Calculated properties

Experiment gives unstrained C6H2Cl2O4 (P21/c) a volume of 12.31 Å³/atom (100 K, diffraction).
Q: What does HSE06+D3 give for C6H2Cl2O4 (P21/c) (+1% biaxial strain in the (001) plane)?
A: The cell volume per atom is 12.8 Å³/atom.

Task: estimate the DFT (LDA) result for trigonal BaO6RuTi (P-31m) (under 3 GPa pressure).
Answer: average DOS within approximately ±0.4 eV of the Fermi level 0.740 states/eV per atom

Q: What does PET-MAD-S 1.6 (machine-learned potential) give for tetragonal AgHfZr2 (P4/mmm) (biaxial ε∥ = -2%, (110) plane)?
A: The cell volume per atom is 21.3 Å³/atom.

Q: What does r²SCAN+rVV10 give for tetragonal tantalum phosphide (I41md) (-2% [001] uniaxial strain)?
A: The strain energy Es is 4.818 meV per atom and the uniaxial stress (tension positive) is -5.126 GPa.

Task: estimate the mBEEF result for hexagonal diiron silicide (P-62m) (under 3 GPa pressure) (remark: doubtful: it relaxed to a cell whose proportions differ from the given one's by over 8%).
Answer: cell volume per atom 11.2 Å³/atom

Task: estimate the r²SCAN+rVV10 result for monoclinic PtSe6Sn2 (C2/m) (biaxial ε∥ = -1%, (001) plane).
Answer: cell volume per atom 24.5 Å³/atom

Q: What does BEEF-vdW give for tetragonal CuNb7 (I4/mmm) (strained +5.4% in shear between [001] and [100])?
A: The average DOS within approximately ±0.2 eV of the Fermi level is 1.078 states/eV per atom.

Task: estimate the SOGGA result for cubic zirconium monogermanide (F-43m).
Answer: E − E(Pnma) 1307 meV per atom

Q: What does PET-OMat-S (machine-learned potential) give for orthorhombic CdMgSe2 (Amm2) (biaxial ε∥ = +1%, (100) plane)?
A: The strain energy Es is 0.639 meV per atom and the average in-plane stress (tensile positive) is 0.336 GPa.

Task: estimate the DFT-PBEsol result for hexagonal CrNi3 (P63/mmc) (remark: not the ground state).
Answer: cell volume per atom 10.6 Å³/atom

Task: estimate the GW (G0W0 from HSE06) result for tetragonal BaO12Sn4SrTi2 (I4mm) (biaxial ε∥ = -2%, (001) plane).
Answer: calculated band gap Eg 3.02 eV

Q: What does DFT-r2SCAN give for Sr3PbS4 (P4/mmm)?
A: The bulk modulus K is 54 GPa.